PET-OMAD-S (machine-learned potential) predicts that Hf3N8Sn3 (space group P-6) (cell parameters taken from Ge3Sn3N8) (remark: without LO-TO splitting) has a top optical phonon of 924 cm⁻¹.

optB88-vdW gives ordered Zr0.5Ti0.5O2 (space group Cmmm) ((100) plane strained biaxially by -0.8%) an energy relative to the unstrained cell of 2.414 meV/atom and a mean in-plane stress, positive in tension of -4.159 GPa.

PET-OMAD-S (machine-learned potential) predicts that In3N6Sc2Y (space group I4mm) has a bulk modulus of 177 GPa.

PBEsol gives CaTiO3 (space group P4mm) a volume of 12 Å³ per atom. As measured, CaTiO3 (Pnma) has a volume of 11.18 Å³/atom (298 K, diffraction).